Formula, Space group, Method, min. optical phonon freq. at Γ (imag. as negative) [cm^-1], Direction-averaged lattice contribution to the thermal conductivity at 300 K [W/(m K)], Lattice thermal conductivity perpendicular to the c axis at 300 K [W/(m K)], Lattice thermal conductivity κ_L along c at 300 K [W/(m K)], Isotropic average of the lattice thermal conductivity tensor at 300 K in the absence of isotopic disorder [W/(m K)], measured
calcium magnesium antimonide (CaMg2Sb2), "P-3m1, no. 164", DFT (PBEsol), 77.49, 5.054, 5.048, 5.068, 5.109, "thermal conductivity 4.55 W/(m K) (polycrystal, 295 K, laser flash)"